Computed values

* Pb4(BO3)2(SO4) [P21/c]: PBE cell length a 7.079 Å, lattice constant b 16.256 Å, lattice constant c 9.772 Å, unit cell parameter beta 109.46 °
* HgYCsSe3 [Cmcm, No. 63], after r2SCAN+rVV10 structural relaxation: evGW0 calculated bandgap 2.97 eV [measured: band gap = 2.54 eV (orthorhombic, single crystal, (001) face, measured on (001) crystal face)]
* ZnTmCsTe3 [Cmcm, No. 63], after r2SCAN+rVV10 structural relaxation: r2SCAN+rVV10 with independent particles and HSE06's gap, where absorption reaches 1 per μm (remark: 4f levels left out) calculated optical gap 2.41 eV
* ZnNa2Ge2Se6 [I4/mcm, No. 140]: r2SCAN+D4 atomic volume 25.7 Å³/atom [measured: volume = 25.62 Å³/atom (293 K, diffraction)]
* orthorhombic LaFeO3 [Pnma]: r2SCAN+U site-resolved spin magnetic moment of Fe 3.93 μB [measured: ordered moment = 4.6 μB (orthorhombic perovskite, for Fe)]
* sillenite Bi12GeO20, using the r²SCAN-relaxed structure: G0W0 from PBE calculated direct gap E_g^dir 3.95 eV
* V2AlC MAX phase [P63/mmc]: HSE06+D3 single-crystal elastic constant C33 387 GPa, single-crystal elastic constant C44 184 GPa, single-crystal elastic constant C66 137 GPa
* red bronze Mo3KO9: rVV10 net magnetization 0.00 μB/atom
* CsSbSe2 [P2_1/c, No. 14]: PBEsol cell length a 7.579 Å, lattice constant b 10.077 Å, lattice constant c 7.428 Å, unit cell parameter beta 102.35 °
* ferberite (FeWO4) [P2/c]: r2SCAN0 (remark: in its own antiferromagnetic order) net magnetization 0.00 μB/atom
* scheelite-type calcium molybdenum oxide: r2SCANh cell length a 5.215 Å, lattice constant c 11.366 Å [measured: a = 5.22, c = 11.42 Å (powellite, natural mineral)]
* tetragonal spinel lithium zinc niobate [P4_322, No. 95]: r2SCAN+rVV10 cohesive energy E_coh 5.57 eV per atom
* LiNaHSiB3O8 [P2_1/c, No. 14]: LAK cell length a 6.737 Å, lattice constant b 13.772 Å, lattice constant c 7.656 Å, unit cell parameter beta 124.07 °
* CdCl2-type nickel dichloride [R-3m, No. 166]: PBEsol ΔH_f -0.68 eV per atom [measured: formation enthalpy = -304.8 kJ/mol (298 K, JANAF review of thermochemical data)]
* rock-salt CaSe [Fm-3m]: HSE06+D3 orientation-averaged shear modulus G 39.2 GPa, isotropic Young's modulus 95.6 GPa, ν_iso 0.218, single-crystal elastic constant C11 136 GPa, single-crystal elastic constant C12 17.0 GPa, single-crystal elastic constant C13 17.0 GPa
* hexagonal Mn3Ge [P6_3/mmc, No. 194]: BLYP cell length a 5.235 Å, lattice constant c 4.302 Å [measured: a = 5.36, c = 4.32 Å (hexagonal DO19)]
* TiB [Pnma]: PET-MAD (a learned potential that was trained on r2SCAN), at its own relaxed structure and not DFT's atomic volume 10.6 Å³/atom [measured: volume = 10.67 Å³/atom (diffraction)]
* layered lithium cobaltate: r2SCAN0 calculated direct gap E_g^dir 5.85 eV
* mixed-valence perovskite AuCsBr3: LDA atomic volume 30.6 Å³/atom
* AuCdCsS2 [Cmme, No. 67]: PBE+D3 cell length a 6.570 Å, lattice constant b 13.902 Å, lattice constant c 6.097 Å [measured: a = 6.583, b = 14.055, c = 6.037 Å (diffraction, on the paper's own axes)]
* β-K2SO4-type dibarium silicate: MS2 atomic volume 15.9 Å³/atom [measured: volume = 15.84 Å³/atom (diffraction)]
* gray elemental selenium: HSE06+D3 high-frequency dielectric constant 10.3 [measured: electronic permittivity = 8 (in the basal plane, 298 K, crystalline)]
* dimolybdenum nitride (Mo2N) [I4_1/amd, No. 141]: PBE+U orientation-averaged shear modulus G 91.3 GPa, isotropic Young's modulus 218 GPa, ν_iso 0.191, single-crystal elastic constant C11 262 GPa, single-crystal elastic constant C12 67.3 GPa, single-crystal elastic constant C13 31.0 GPa [measured: Mo2N (fcc, Fm-3m): Young's modulus = 401 GPa (film, nanoindentation)]
* LuCd4O(BO3)3 [Cm]: r2SCAN+rVV10 cohesive energy E_coh 5.46 eV per atom